Simulation summary

When KCuSe (Pnma, no. 62) is calculated with r²SCAN+rVV10, the volume per atom is 26 Å3/atom. Experiment gives KCuSe (P63/mmc) a volume of 24.06 Å³/atom (diffraction). We ran DFT-r2SCAN on double perovskite LiBa2OsO6 and found that its volume per atom is 13 Å3/atom. Experimentally, it has a volume of 13.31 Å³/atom (diffraction). We ran r²SCAN+U on Ti23RuO48 (Cm, no. 8) and found that its volume per atom is 12 Å3/atom. We ran DFT-r2SCAN on NdThB2CN3 (R32) and found that its volume per atom is 13 Å3/atom. We ran r²SCAN+rVV10 on NaLu2CuSe4 (R3m, no. 160) and found that its volume per atom is 23 Å3/atom. We ran DFT-r2SCAN on TiOs3Al2 (P-3m1, no. 164) and found that its volume per atom is 14 Å3/atom. When UReB4 (P-6m2, no. 187) is calculated with DFT-r2SCAN, the volume per atom is 10 Å3/atom. We ran DFT-r2SCAN on Ba9MnSn8Ge9 (R3m, no. 160) and found that its volume per atom is 32 Å3/atom. When NaCl-type thorium monophosphide is calculated with DFT-r2SCAN, the volume per atom is 25 Å3/atom. Experiment gives it a volume of 24.69 Å³/atom (diffraction). We ran DFT-r2SCAN on TbScFe2Si4 (P21/m, no. 11) and found that its volume per atom is 16 Å3/atom. When Mg3SeS2 (Cmcm) is calculated with r²SCAN+rVV10, the volume per atom is 18 Å3/atom. We ran r²SCAN+rVV10 on Mg8MoCd7Sn15BAs32 (P1, no. 1) and found that its volume per atom is 27 Å3/atom. We ran DFT-r2SCAN on I-copper tungsten sulfide and found that its volume per atom is 22 Å3/atom. When BiAuO2 (C2/c, no. 15) is calculated with DFT-r2SCAN, the volume per atom is 20 Å3/atom. We ran DFT-r2SCAN on Ta33Zn7 (P21/m, no. 11) and found that its volume per atom is 17 Å3/atom. We ran DFT-r2SCAN on Eu6ClF13 (P21/m, no. 11) and found that its volume per atom is 15 Å3/atom.